Formula & Space group & System & measured & Theory & Result \\
\hline
SnGe5Se3Te3 & Cm & neutral Se-on-Ge antisite (site 5 of 5), 36-atom cell, from the pure elements & - & PET-OMAD-S (machine-learned potential) & formation energy 0.95 eV \\
ordered Sn$_{0.1}$Si$_{0.9}$ & I$\bar{4}$ & Ga$_{Sn}$ center, 1 in 4 & - & GGA-PBEsol & computed widest gap near the Fermi level 0.452 eV; computed gap between filled and empty levels 0.000 eV \\
BaSr$_2$Au$_6$ & - & thin (10$\bar{1}$0)-oriented layer, about 7 Å thick ({11-20} on the underlying hexagonal axes) & - & LDA & work function 3.82 eV \\
ordered Ba$_{0.5}$Sr$_{0.5}$ (10$\bar{1}$0) surface & P$\bar{3}$m1 & 14.7 Å film & - & GGA-PBEsol & work function 2.46 eV \\
ordered Mg$_{0.4}$Cd$_{0.6}$Te (1 0 0) surface & Imm2 & 4.6 Å film & Mg0.4Cd0.6Te (alloy, F-43m): band gap 2.35 eV (film, 5 K) & TM & computed band gap 2.52 eV \\
niobium diselenide & P6$_3$/mmc & Si$_{Se}$ center (site 2 of 2), 1 in 32 & - & rVV10 & density of states within about 0.4 eV of the Fermi level 0.603 states/eV per atom \\
niobium gallium carbide MAX phase & P6$_3$/mmc & - & a = 3.131 Å (Cr2AlC type) & r²SCAN & lattice constant a 3.136 Å; lattice constant c 13.56 Å \\
calcium stannate & Cmcm & - & CaSnO3 (orthorhombic perovskite, Pnma): band gap 4.4 eV & HSEsol & computed band gap 4.28 eV \\